According to r²SCAN, LuRu₂Ge₂ (space group I4/mmm) has a heat of formation of -0.6 eV/atom.
At the r²SCAN+rVV10 level, ordered AuBr₀.₅Cl₀.₅ (space group Pmma) shows a mean atomic volume of 26 Å3/atom.
According to HSE, SrYO₂I (space group Cmcm) has a magnetic moment per atom of 0.0 Bohr magnetons per atom.
According to r²SCAN+rVV10, Be(BF4)F (space group Cc) has a frequency of the lowest Γ-point optical mode of 37 cm-1 and a maximum phonon frequency ω_max at Γ (with NAC) of 1394 cm-1.
According to HSE, AgCu₃TiSe₄ (space group P4̄3m) has a theoretical electronic band gap of 2.3 eV.
According to isotropic Eliashberg theory in r²SCAN, Tl5Se4 (space group P-3m1) has a superconducting T_c within the isotropic approximation to Eliashberg theory of 0.7 K.
At the r²SCAN+rVV10 level, BiTa2TeSe3 (space group R3m) shows a heat of formation of -0.7 eV/atom.
According to HSE, Na₂TiO₃ (space group C2/m) has a static ε_r of 52.
According to GGA-PBEsol, Li₃Pd₄Pb (space group P4/mmm) has a theoretical electronic band gap of 0.0 eV.
According to r²SCAN+rVV10, NaCuS (space group Pnma) has a theoretical Kane energy parameter of the lowest vertical band-to-band transition of 0.00 eV.
At the r²SCAN level, MgZnGe (space group F4̄3m) shows a theoretical electronic band gap of 0.0 eV.
At the vdW-DF-cx level, SnSe (space group P2₁/m) shows a mean atomic volume of 26 Å3/atom. Experiment gives SnSe (Fm-3m) a volume of 27.27 Å³/atom (diffraction).
According to r²SCAN+rVV10, TiBr₂Cl₄ (space group P1) has a theoretical Kane energy parameter of the lowest vertical band-to-band transition of 1.72 eV.
According to r²SCAN, Zr₅Rh₃H (space group P6₃/mcm) has a mean atomic volume of 17 Å3/atom.
According to r²SCAN, YSb₃ (space group Pm3̄m) has a calculated density of 7.00 g/cm^3, a ΔE vs. competing phases of 318 meV atom⁻¹, a cohesive energy of 3.32 eV/atom and a DOS at the Fermi level of 0.58 per eV per atom.
According to HSE, KAuS (space group Cmcm) has a theoretical electronic band gap of 3.0 eV.